formula  space group  case  functional  volume per atom [A^3/atom]  expt.
GaAlP2  P-4m2, no. 115  -1.6% biaxial strain in the (100) plane  PBEsol  19.8  -
alpha-quartz SiO2  P3221, no. 154  at 1.5 GPa  BKS (force field)  12.3  SiO2 (P3221) at ambient pressure: volume = 12.58 Å³/atom (298 K, diffraction)